Calculated properties

Compound, Symmetry, System, Functional, Remark, Result, expt.
BiAlO₃, R3̄c, -, HSE06@PBE, -, calculated band-gap energy 3.63 eV, -
Sc2O3, R-3c, at 6 GPa, DFT-PBEsol, -, calculated band-gap energy 4.24 eV, Sc2O3 (Ia-3) at ambient pressure: band gap = 5.7 eV
RbBF₄, Cmcm, -, DFT-r2SCAN, -, formation energy -3.23 eV atom⁻¹, RbBF4 (Pnma): formation enthalpy = -1880 kJ/mol
TaNb₄N₅, R3̄m, -, DFT-PBE, -, V/N 10.8 Å3/atom, -
MnNiP, Pnma, -, DFT-r2SCAN, -, calculated band-gap energy 0.00 eV, -
1T-TiSe₂, P3̄m1, ε_biax = -2.4% in the (0001) plane, LDA+SOC, -, average DOS within approximately ±0.2 eV of the Fermi level 0.345 states/eV per atom; Fermi-surface average of vF 4.617 10⁵ m/s, -
NaSb, P2₁/c, -, DFT-PBE, -, V/N 30.4 Å3/atom, volume = 29.80 Å³/atom (diffraction)
Ag2In, P63/mmc, -, DFT-PBEsol, -, ρ 9.926 g/cm³; mean nearest-neighbour (NN) spacing 2.772 angstrom; a-axis lattice constant 4.727 angstrom; lattice constant c 5.716 angstrom; mean radius of the first coordination shell around the silver site 3.003 angstrom, -
ScPb₂NbO₆, Pmm2, +0.8% [010] uniaxial strain, TPSS, doubtful, harmonic mean of the directional hole effective masses 0.539 m₀, -
BaMg₂Pb, P4/mmm, -, DFT-PBEsol, -, lowest zone-center optical phonon frequency (negative if imaginary) 53.67 cm-1, -
CrV₂CGe, Cmcm, -, DFT-PBE, -, magnetization M 0.00 μB per atom, -
L12 MnNi3, Pm-3m, -2% uniaxial strain along [111], MACE-MPA-0 (machine-learned potential), -, V/N 11.3 Å3/atom, unstrained MnNi3 (Pm-3m): volume = 11.60 Å³/atom (diffraction)